| Crystal | Space group | System | Functional | Result | expt. |
|---|---|---|---|---|---|
| CaMgPt | Pnma | - | the Boltzmann equation for a metal (r2SCAN, scaled by Ziman's formula, with PBEsol's spin-orbit correction) | phonon-limited resistivity at 77 K by Ziman's formula in r2SCAN, with any correction for spin-orbit coupling 2.21 μΩ cm | - |
| cinnabar (HgS) | P3221 | - | DD-r2SCANH with spin-orbit coupling | excess of the least direct gap over the band gap by DD-r2SCANH 0.07 eV | - |
| Ba$_{8}$Bi$_{4}$O$_{3}$ | C2 | - | r2SCAN+rVV10 | bulk modulus 19 GPa | - |
| ZnGa$_{4}$Sb$_{4}$Te | R3m | carriers: electrons | HSE06 | least vertical distance from the electrons' band to the next, near its edge, in HSE06, up to 5 eV 0.11 eV | - |
| Nb$_{3}$Mo$_{3}$SnGe | R3 | (11$\bar{2}$0) slab | r2SCAN | surface energy 2.39 J/m2 | - |
| BaPtIn$_{3}$ | I4mm | - | r2SCAN | formation energy -0.69 eV/atom | - |
| PbPd$_{2}$O$_{4}$ | I4$_{1}$/a | (110) slab | PBEsol | surface energy 1.16 J/m2 | - |
| Ba2InSbO6 | Fm-3m | (210) surface | r2SCAN | surface energy 1.33 J/m2 | - |
| LuMoO4 | C2/c | - | HSE06 | largest atomic moment 0.46 μB; magnetisation 0.00 T; lead of parallel spins over the best other order -4 meV per magnetic atom | - |
| AuSb | Fm$\bar{3}$m | - | the Boltzmann equation for a metal (r2SCAN, scaled by Ziman's formula, with PBEsol's spin-orbit correction) | phonon-limited resistivity at 77 K by Ziman's formula in r2SCAN, with any correction for spin-orbit coupling 2.72 μΩ cm | - |
| NbRhSi | Pnma | - | r2SCAN | volume 14.6 Å³/atom | volume = 14.48 Å³/atom (diffraction) |
| monoclinic sodium nickel oxide | - | temperature: 300 | Boltzmann equation in the hybrid HSE06 | mean width of the phonons, as a share of their frequency, at 300 K by the Boltzmann equation in HSE06 1.74 %; share of the lattice thermal conductivity that is tunnelling between modes at 300 K by the Boltzmann equation in HSE06 1.20 % | - |
| Cr3Si-type trimolybdenum silicide | - | - | r2SCAN | volume 14.6 Å³/atom | volume = 14.61 Å³/atom (diffraction) |
| dititanium nitride | Fd$\bar{3}$m | - | r2SCAN | density 4.92 g/cm³; energy above competing phases 90 meV/atom; cohesive energy 6.08 eV/atom; states at Fermi level 0.76 per eV per atom | Ti2N (P42/mnm): density = 4.913 g/cm³ (X-ray density) |
| pyrochlore cadmium pyroantimonate | - | - | r2SCAN | shear modulus 94 GPa; Young's modulus 240 GPa | - |
| ZrTe4 | P4/mcc | - | r2SCAN | net magnetic moment 0.00 μB/atom | - |
| MgIrZn$_{2}$ | Cmcm | - | r2SCAN | reflectance at 58.4 nm by TDDFT 4.15 %; reflectance at 30.4 nm by TDDFT 0.50 %; depth of absorption at 58.4 nm by TDDFT 15.3 nm; depth of absorption at 30.4 nm by TDDFT 19.6 nm | - |
| Ag$_{2}$Cu$_{2}$TiS$_{4}$ | I$\bar{4}$2m | carriers: both | a model fitted to full electron-phonon transport (PBEsol, on bands fitted to HSE06's, with spin-orbit coupling) | best power factor with holes, as a mean over directions, by a model fitted to full matrix elements 7.2 μW/(cm K²) | - |
| germanium disulfide | Pa$\bar{3}$ | - | r2SCAN+rVV10 | shear modulus 25 GPa; Young's modulus 69 GPa | GeS2 (amorphous): shear modulus = 8.9 GPa, Young's modulus = 20 GPa |
| Sb$_{4}$Se$_{3}$ | R$\bar{3}$m | - | r2SCAN+rVV10 | shear modulus 21 GPa; Young's modulus 52 GPa | - |
| TiGe$_{4}$O$_{10}$ | P$\bar{1}$ | ($\bar{1}$12) slab | r2SCAN | surface energy 1.11 J/m2 | - |
| wurtzite gallium nitride | - | - | Boltzmann equation in r2SCAN | share of the lattice thermal conductivity that is tunnelling between modes at 300 K by the Boltzmann equation in r2SCAN 0.02 %; ratio of the best direction's lattice thermal conductivity to the worst's at 300 K by the Boltzmann equation in r2SCAN 1.01; lattice thermal conductivity in r2SCAN at 300 K in the worst direction 229.8 W/(m K); mean width of the phonons, as a share of their frequency, at 300 K by the Boltzmann equation in r2SCAN 0.17 %; mean lattice thermal conductivity at 300 K by the Boltzmann equation in r2SCAN 230.70 W/(m K) | thermal conductivity = 2 W/(cm K), or 200 W/(m K) (wurtzite) |
| GaSi$_{2}$P | R3m | - | an optimally tuned hybrid (PBE-based) | tuned share of exact exchange at short range 22.8 %; spread of the Wannier function that it's tuned on 4.21 Å² | - |
| Sc$_{4}$Ni$_{3}$Al$_{16}$ | P4/mmm | (101) slab, no spin | r2SCAN | surface energy 1.55 J/m2 | - |